Computed values

Mo6RuNi [Pm-3] by SCAN -> calculated electronic band gap 0.00 eV
intermetallic FeNi5 [P-3m1], +2.4% axial strain in the [0001] direction by GGA-PBE -> cell parameter a 2.483 Å, lattice constant c 12.55 Å, crystal density 8.655 g/cm³, ⟨dNN⟩ 2.483 Å, d_min(Fe–first shell) 2.483 Å, maximum first-shell Fe–neighbour separation r_max 2.542 Å
scheelite-type YVO4 by GGA-PBEsol (remark: without LO-TO splitting) -> highest optical phonon frequency at Γ 829 1/cm; vs lab value: highest zone-centre phonon 829 cm⁻¹ (Raman)
HfGe2SiO8 [P3m1] by GGA-PBEsol (remark: without LO-TO splitting) -> highest optical phonon frequency at Γ 1130 1/cm
intermetallic LiBeBi [P63/mmc] by HSE06@PBE -> calculated electronic band gap 1.29 eV
omega-Zr [P6/mmm] by LDA -> density of states within about 0.2 eV of the Fermi energy 0.971 states/eV per atom, mean Fermi velocity ⟨vF⟩ 3.445 10⁵ m/s, G_Hill 43.34 GPa, modulus of elasticity (Hill average) 114.7 GPa, C11 181.8 GPa, C12 86.51 GPa; vs lab value: shear modulus 45.1 GPa (ultrasonic interferometry at 6.9-10.9 GPa), Young's modulus 118.3 GPa (ultrasonic velocities)
Mo4S5Se3 [P3m1], +1.2% biaxial strain in the (0001) plane by SCAN -> conduction-band effective mass 0.82 m0
intermetallic MnFe2Co [Pmmm], -2.25% axial strain in the [100] direction by GGA-PBE -> net magnetization 2.02 Bohr magnetons per atom
ordered In0.75Ga0.25Se, nanosheet, biaxially strained in plane by +4% by GGA-PBEsol (remark: doubtful) -> hole eff. mass (directional harmonic avg.) 2.148 m0
AlAsO4 [I-4] by HSE06@PBE -> calculated electronic band gap 6.20 eV
Li3Ni4SnO8 [P-1] by r²SCAN -> net magnetization 0.06 Bohr magnetons per atom
ordered SnSe1.25S0.75 [Cm], +4.5% axial strain in the [001] direction by LDA (remark: doubtful) -> conduction-band effective mass 0.42 m0
Ta3CB2 [Amm2] by r²SCAN -> average volume per atom 12.0 Å³/atom
PbSiSb2 [R3m] by GGA-PBE -> density of states within about 0.2 eV of the Fermi energy 0.401 states/eV per atom, mean Fermi velocity ⟨vF⟩ 6.666 10⁵ m/s
ZrGe3O8 [C222], under biaxial strain of -1% in the (100) plane by GGA-PBE (remark: doubtful) -> hole eff. mass (directional harmonic avg.) 2.893 m0
ordered Al1.75In0.25NP [Cm], biaxially strained by +3% in the (010) plane, cell otherwise fixed by PET-MAD-S 1.6 (machine-learned potential) -> E(ε) − E(0) 25.34 meV per atom, average in-plane stress (tensile positive) 8.239 GPa
MnAu [Pm-3m], +1% uniaxial strain along [001], other dimensions held by vdW-DF -> density of states within about 0.4 eV of the Fermi energy 0.625 states/eV per atom, maximum atom-resolved spin moment 4.214 μB, E(ε) − E(0) 0.653 meV per atom, uniaxial stress (+ tensile, − compressive) 1.077 GPa; vs lab value: unstrained MnAu (distorted CsCl type, P4/mmm): ordered moment 3.5 μB (for Mn)
Hf2SSe3, sheet by HSE -> ionization energy 6.28 eV
4H-ZnS [P63mc], started as P63mc by Stillinger-Weber (force field) -> average volume per atom 19.7 Å³/atom; vs lab value: volume 19.81 Å³/atom (4-layer polytype, diffraction)
Sr3Nb2SnO9 (strontium niobium tin oxide) [P4/mmm] by GGA-PBEsol -> formation energy per atom -2.74 eV per atom
epsilon-Fe by GGA-PBE (remark: not the ground state; doubtful) -> density of states within about 0.2 eV of the Fermi energy 1.270 states/eV per atom, mean Fermi velocity ⟨vF⟩ 3.497 10⁵ m/s
PtHgSi (platinum mercury silicide) [F-43m] by r²SCAN -> crystal density 12.02 g/cm³, ⟨dNN⟩ 2.669 Å, cell parameter a 6.164 Å, average distance from the Hg site to its 4 nearest neighbors 2.669 Å
Hg2ZnS3 (mercury zinc sulfide) [P3m1], at the lattice parameters of Cd2ZnS3 by GGA-PBE (remark: without LO-TO splitting) -> highest optical phonon frequency at Γ 312 1/cm
GeBi3SbS7 [P3m1], under biaxial strain of -1% in the (0001) plane by WC -> conduction-band effective mass 0.22 m0